Within hybrid DFT (HSE06), VRbBr₆ (C2/m) is found to have a volume per atom of 37.1 Å3/atom.
Within DFT (LDA), In₃As₂N (I4̄m2) is found to have a volume per atom of 22.5 Å3/atom.
Within DFT (r2SCAN), Sn₇InAu₂ (P1) is found to have a volume per atom of 25.3 Å3/atom.
ordered TaAl₀.₅Ga₀.₅B (Pm) was studied in DFT-PBEsol (remark: doubtful: it relaxed to a cell whose proportions differ from the given one's by over 8%), where its volume per atom equals 12.3 Å3/atom.
NiRhRuTa (Pmmm) was studied in DFT (LDA), where its volume per atom equals 13.3 Å3/atom.
TlLi₂PO₄ (I4̄2m) (under uniaxial strain of -1.5% in the [100] direction) was studied in DFT (r2SCAN), where its volume per atom equals 12.5 Å3/atom.
Within hybrid DFT (HSE06), In₂SrBa₂P₄ (C2/m) is found to have a volume per atom of 28.2 Å3/atom.
Within DFT-PBEsol, GaP (P4₂/mnm) is found to have a volume per atom of 21.2 Å3/atom. When GaP (F-43m) is measured, the volume is 20.24 Å³/atom (diffraction).
NiRu₅ (P6̄m2) (under uniaxial strain of +2.4% in the [11̄00] direction) was studied in r²SCAN+rVV10, where its volume per atom equals 13.1 Å3/atom.
Within PET-OMAD-S (machine-learned potential), Al₄Au₅PtCa₂ (Cmmm) is found to have a volume per atom of 18.8 Å3/atom.
Within hybrid DFT (HSE06), GaAlNAs (P3m1) (at 6 GPa) is found to have a volume per atom of 15.6 Å3/atom.
LuLa₃O₆ (P3m1) (at p = 20 GPa) was studied in r²SCAN+SOC, where its volume per atom equals 13.7 Å3/atom.
EuMgZnAl (F-43m) (at 1.5 GPa) was studied in hybrid DFT (HSE06), where its volume per atom equals 21.8 Å3/atom.
Within r²SCAN+SOC, In₂NAs (R3m) is found to have a volume per atom of 21.5 Å3/atom.
ScIn2AlN4 (Cmmm) (-3% uniaxial strain along [001]) was studied in PET-MAD-S 1.6 (machine-learned potential), where its volume per atom equals 11.0 Å3/atom.
KCaI2Br (P1) was studied in DFT-PBEsol, where its volume per atom equals 40.8 Å3/atom.
Within SevenNet-0 (machine-learned potential), PbFeCo₂ (Fm3̄m) is found to have a volume per atom of 14.0 Å3/atom.
Within LAK, Zr₄GeC₂P (P6̄m2) is found to have a volume per atom of 16.6 Å3/atom.
RuW₃ (Fm3̄m) was studied in DFT (LDA), where its volume per atom equals 14.9 Å3/atom.
Within hybrid DFT (HSE06), InCsF₂Cl₂ (P4/mmm) is found to have a volume per atom of 25.8 Å3/atom.
Within hybrid DFT (HSE06), B₅N₃AsP (Amm2) is found to have a volume per atom of 10.5 Å3/atom.
Within DFT (LDA), Mg2ZrN2 (P-3m1) is found to have a volume per atom of 13.3 Å3/atom.
PbNb2O6 (C2/m) (+3% biaxial strain in the (001) plane) was studied in MACE-MPA-0 (machine-learned potential), where its volume per atom equals 16.0 Å3/atom. Experiment gives unstrained PbNb2O6 (R3m) a volume of 13.62 Å³/atom (diffraction).
GaAuHf (F4̄3m) (+2% (001) biaxial strain) was studied in DFT (r2SCAN), where its volume per atom equals 20.3 Å3/atom.